With G₀W₀@HSE06 with spin-orbit coupling, we obtain for orthorhombic Ta3LiN4 in Pnnm, #58 (start: HSE06) a G0W0 class margin of 0.72 eV, an E_inv (G0W0, negative for inverted bands) of -0.72 eV and a persistent inversion energy in the single-shot GW approximation of -0.72 eV.
With r2SCAN, we obtain for orthorhombic Ir2MnW in Pmm2, #25 a D_calc of 17.97 g/cm³, an energy relative to competing phases of 82 meV atom⁻¹, a cohesive energy per atom of 6.67 eV atom⁻¹ and a N(E_F) of 0.51 per eV per atom.
Calculations on cubic Co4FeY in F-43m, #216 with r2SCAN yield a cell volume per atom of 13.6 Å³/atom.
Calculations on Co3RhIrPt in R3 with r2SCAN yield a D_calc of 14.27 g/cm³, a cohesive energy per atom of 5.43 eV atom⁻¹ and a N(E_F) of 0.759 per eV per atom.
Calculations on hexagonal CoZnSr2O4 in P63/mmc, #194 with r²SCAN+U yield a net magnetization of 0.00 μ_B/atom.
With r²SCAN+rVV10, we obtain for monoclinic Zr2OSe3 in P21/m, #11 a heat of formation of -2.10 eV atom⁻¹.
With HSE06, we obtain for tetragonal Ti2SrBa2S6 in I4/mmm, #139 a heat of formation of -1.97 eV atom⁻¹.
Calculations on V3Ni2Si in Fd-3m with r2SCAN yield a cell volume per atom of 12.4 Å³/atom.
With r²SCAN+U, we obtain for monoclinic CrNiAc2O6 in C2/m, #12 a heat of formation of -2.86 eV atom⁻¹.
Calculations on orthorhombic Al2MnO5 in Cmcm, #63 with HSE06 yield a calculated min. direct gap of 2.78 eV, a D_calc of 4.04 g/cm³ and an energy relative to competing phases of 37 meV atom⁻¹.
Calculations on orthorhombic SnV4Sc4Ge3 in Amm2, #38 with r2SCAN yield a D_calc of 5.61 g/cm³, a cohesive energy per atom of 4.69 eV atom⁻¹ and a N(E_F) of 0.764 per eV per atom.
Calculations on trigonal CuGeC in P3, #143 with r2SCAN yield a D_calc of 5.53 g/cm³ and an energy relative to competing phases of 68 meV atom⁻¹.
With r²SCAN+rVV10, we obtain for monoclinic AuSiNS in Pc, #7 a heat of formation of -0.61 eV atom⁻¹.
Calculations on a (0 1 2)-oriented surface of lanthanum ferrite perovskite in Pnma, #62 with r2SCAN yield a surface energy of 1.24 J/m2.
Calculations on triclinic NbTiAgO5 in P-1, #2 with r²SCAN+rVV10 yield a cell volume per atom of 12.4 Å³/atom.
With r²SCAN+rVV10, we obtain for monoclinic VAu2Sb in C2/m, #12 a max. atomic moment of 2.15 μB, a saturation magnetic polarisation J_s of 0.00 T, a magnitude of the spin polarisation P at the Fermi energy of 0.00 % and an energy of the lowest non-ferromagnetic order relative to the ferromagnetic state of -41 meV per magnetic atom.
Calculations on trigonal AlSiSe3 in P-31m, #162 with r²SCAN+rVV10 yield a heat of formation of -0.72 eV atom⁻¹.
Calculations on tetragonal Fe3Mg5H20 in I-4, #82 with the RPA on the volume (on r²SCAN's orbitals) yield an equilibrium volume V_0 within the random phase approximation (RPA) of 6.96 Å³/atom.
Calculations on orthorhombic CoLi2N in Immm, #71 with r2SCAN yield a max. atomic moment of 1.36 μB, a saturation magnetic polarisation J_s of 0.00 T and an energy of the lowest non-ferromagnetic order relative to the ferromagnetic state of -272 meV per magnetic atom.
Calculations on a (10-13)-oriented surface of trigonal Au2CaSrAs2 in P-3m1, #164 with r²SCAN+rVV10 yield an electron work function of 2.86 eV.
Calculations on SrCuO3 in Pm-3m with r2SCAN yield a D_calc of 5.88 g/cm³, an energy relative to competing phases of 129 meV atom⁻¹, a cohesive energy per atom of 4.37 eV atom⁻¹ and a N(E_F) of 0.51 per eV per atom.
Calculations on tetragonal YVO4 (yttrium orthovanadate) in I41/amd, #141 with r²SCAN+rVV10 yield a heat of formation of -3.33 eV atom⁻¹.
Calculations on rhombohedral Ta3InN6 in R3, #146 with r2SCAN yield a heat of formation of -0.93 eV atom⁻¹.
Calculations on the (012) surface of Hf3Zn11 in Immm with r2SCAN yield an electron work function of 4.22 eV.
With r2SCAN, we obtain for a (10-14)-oriented surface of rhombohedral SnTlPm2Li3 in R3m, #160 a surface energy of 0.83 J/m2.
With r2SCAN, we obtain for orthorhombic Fe3Ge in Pmmn, #59 a cell volume per atom of 12.3 Å³/atom. When Fe3Ge (P63/mmc) is measured, the volume is 12.21 Å³/atom (diffraction).
Calculations on orthorhombic AgLuCaTe3 in Pnma, #62 with an optimally tuned hybrid (PBE-based, with a spin-orbit correction) yield a calculated lowest direct band gap minus fundamental band gap from the optimally tuned hybrid of 0.00 eV.
With r²SCAN+U, we obtain for orthorhombic MnTeO3 (manganese tellurite) in Pnma, #62 a μ_0M of the weak FM component of 10.4 mT.
With r2SCAN, we obtain for orthorhombic Fe3ErN4 in Pmn21, #31 a D_calc of 7.14 g/cm³, an energy relative to competing phases of 64 meV atom⁻¹ and a N(E_F) of 0.09 per eV per atom.
With r²SCAN+rVV10, we obtain for triclinic Sn2Cu2O5 in P1, #1 a net magnetization of 0.00 μ_B/atom.
Calculations on cubic MgSiF6 (magnesium hexafluorosilicate) in Pn-3, #201 with HSE06 yield a calculated electronic band gap of 10.29 eV.
Calculations on Mo9Si in P63/mmc with r2SCAN yield a cell volume per atom of 15.8 Å³/atom.